## TeS2 in C2, sheet, 2-layer
HSE06+D3 results
computed band-gap energy: 2.55 eV

## HfRhPtIn, (100) film, approx. thickness 8 Å, Pb instead of the outermost In
mBEEF results
computed band-gap energy: 0.00 eV

## Ag2InGaTe4 in I-42m, (100) surface, 12.5 Å film
HISS results
computed band-gap energy: 1.47 eV
experimental value: AgGa0.5In0.5Te2 (alloy, I-42d): band gap 1.14 eV (film, optical absorption)

## BiSb5Se9 in Cm
HSE12 results
computed band-gap energy: 0.67 eV

## (010) In3Ga2P4Sb surface in Cm, 4.1 Å thick layer
HISS results
computed band-gap energy: 2.58 eV

## B8 BaO
HSE06 results
computed band-gap energy: 3.83 eV
experimental value: BaO (NaCl structure, Fm-3m): band gap 3.98 eV (2 K, direct, at X)

## CrMn3Te8 in R-3m
HSE03 results
computed band-gap energy: 0.00 eV

## HfTiTaPd in P4mm, (110) surface, 6.8 Å film
HISS results
computed band-gap energy: 0.00 eV

## Zr4InSiC2 in P-6m2, (11-20) surface, 8.3 Å film
PBEsol results
computed band-gap energy: 0.00 eV

## InSb-IV in Cmcm
PBEsol results
computed band-gap energy: 0.00 eV
experimental value: InSb (sphalerite, F-43m): band gap 0.18 eV (at Γ)

## Hf3C2 in R-3m
PBEsol results
computed band-gap energy: 0.00 eV

## La2SnI2 in P-3m1, sheet, 1 ML
HSEsol results
computed band-gap energy: 0.53 eV

## (010) ordered Cd0.2Zn0.8S surface in Imm2, 9.6 Å thick layer
HSE06 results
computed band-gap energy: 3.16 eV
experimental value: Cd0.2Zn0.8S (alloy, F-43m): band gap 3.25 eV (film, 190 nm, optical absorption)

## Co4ZnGa3 in R-3m
PBEsol+DMFT results
computed band-gap energy: 0.00 eV

## In2GaP2Sb in Imm2
HSE06 results
computed band-gap energy: 1.04 eV

## (001) Ca4LaSe5 surface in I4/mmm, 14.8 Å thick layer
HSE06 results
computed band-gap energy: 0.00 eV